Computed values

CuNiZn2 in P4/mmm; PBEsol (remark: without LO-TO splitting); highest optical phonon frequency at Γ 248 1/cm
YWN3 in R3c, -1% [11-20] uniaxial strain; r²SCAN (remark: without LO-TO splitting); highest optical phonon frequency at Γ 987 1/cm
monoclinic InVO4 in C2/m; r²SCAN (remark: without LO-TO splitting); highest optical phonon frequency at Γ 975 1/cm [experimental value: InVO4 (Cmcm): highest zone-centre phonon 918 cm⁻¹ (Raman)]
Cu2AlBS4 in I-4; PBEsol (remark: without LO-TO splitting); highest optical phonon frequency at Γ 619 1/cm
Ba2LuSbO6 in R-3m, same cell size and shape as Ba2LuBiO6; PBEsol (remark: without LO-TO splitting); highest optical phonon frequency at Γ 684 1/cm
InSb in Cmcm; HSE12s (remark: without LO-TO splitting); highest optical phonon frequency at Γ 161 1/cm [experimental value: InSb (zinc blende, F-43m): highest zone-centre phonon 180 cm⁻¹ (Raman spectroscopy)]
Ge5SSe4 in I4/mmm; MACE-MPA-0 (machine-learned potential) (remark: without LO-TO splitting); highest optical phonon frequency at Γ 201 1/cm
YPdP in P6_3/mmc, +3% (0001) biaxial strain, out-of-plane dimension fixed; r²SCAN (remark: without LO-TO splitting); highest optical phonon frequency at Γ 255 1/cm
RbLi2BiBr3Cl3 in P1, -1% biaxial strain parallel to (100); r²SCAN (remark: without LO-TO splitting); highest optical phonon frequency at Γ 283 1/cm
Ta5W in P-3m1, at p = 16 GPa; HSE06 (remark: without LO-TO splitting); highest optical phonon frequency at Γ 197 1/cm
ErAu5 in F-43m; SevenNet-0 (machine-learned potential) (remark: without LO-TO splitting); highest optical phonon frequency at Γ 217 1/cm
shirokshinite (KNaMg2Si4O10F2), -4.5% [100] uniaxial strain, lateral dimensions fixed; r²SCAN (remark: without LO-TO splitting); highest optical phonon frequency at Γ 1166 1/cm
tetragonal zircon BiVO4 in I4_1/amd; PBEsol (remark: without LO-TO splitting); highest optical phonon frequency at Γ 862 1/cm [experimental value: highest zone-centre phonon 858 cm⁻¹ (Raman)]
β-GaS; HSE06+D3 (remark: without LO-TO splitting); highest optical phonon frequency at Γ 370 1/cm [experimental value: highest zone-centre phonon 360.7 cm⁻¹ (β, 293 K, A1g, Raman-active modes, Raman scattering)]
SrRuZnH6 in R3m, same cell size and shape as SrRuCdH6; r²SCAN (remark: without LO-TO splitting); highest optical phonon frequency at Γ 1904 1/cm
infinite-layer CaCuO2, +2% [100] uniaxial strain; SevenNet-0 (machine-learned potential) (remark: without LO-TO splitting); highest optical phonon frequency at Γ 571 1/cm [experimental value: CaCuO2 (infinite-layer, P4/mmm): highest zone-centre phonon 573 cm⁻¹ (film, 300 K, infrared reflectivity)]
TiNH in F-43m, sheared by +1.5% between the [001] and [110] axes; LDA (remark: without LO-TO splitting); highest optical phonon frequency at Γ 1204 1/cm
Zr6NiGa2 in P-62m, at 4 GPa; HSE06 (remark: without LO-TO splitting); highest optical phonon frequency at Γ 234 1/cm
MnRh2Al3 in P4/mmm; SOGGA (remark: without LO-TO splitting); highest optical phonon frequency at Γ 413 1/cm
BAl3N2As2 in Cm; r²SCAN (remark: without LO-TO splitting); highest optical phonon frequency at Γ 773 1/cm
Zn3CdO2S2 in C2, +3% (001) biaxial strain, out-of-plane dimension fixed; r²SCAN (remark: without LO-TO splitting); highest optical phonon frequency at Γ 424 1/cm
TlF in P4/nmm; LDA (remark: without LO-TO splitting); highest optical phonon frequency at Γ 234 1/cm
TiCu2Al in Fm-3m, -1.6% biaxial strain parallel to (001); LDA (remark: without LO-TO splitting); highest optical phonon frequency at Γ 311 1/cm
V2BC in Amm2; PBEsol (remark: without LO-TO splitting); highest optical phonon frequency at Γ 679 1/cm
BeCd2Zn2Te5 in Imm2; PBEsol (remark: without LO-TO splitting); highest optical phonon frequency at Γ 437 1/cm
V5Pd in Cmmm, -1.5% [001] uniaxial strain; PBEsol (remark: without LO-TO splitting); highest optical phonon frequency at Γ 293 1/cm
ScSbS2 in C2/c; SevenNet-0 (machine-learned potential) (remark: without LO-TO splitting); highest optical phonon frequency at Γ 335 1/cm
NH4At in Imm2, -2% biaxial strain parallel to (001); PBEsol (remark: without LO-TO splitting); highest optical phonon frequency at Γ 3241 1/cm
B5P3AsSb in R3m, sheared by +3.6% between the [1-100] and [0001] axes; PET-OMat-S (machine-learned potential) (remark: without LO-TO splitting); highest optical phonon frequency at Γ 778 1/cm
AgAuN4Te2 in P-1; rVV10 (remark: without LO-TO splitting); highest optical phonon frequency at Γ 2293 1/cm
Li4HF3 in Pm-3m; r²SCAN (remark: without LO-TO splitting); highest optical phonon frequency at Γ 982 1/cm
CsIn4I5 in I4/m; PBEsol (remark: without LO-TO splitting); highest optical phonon frequency at Γ 116 1/cm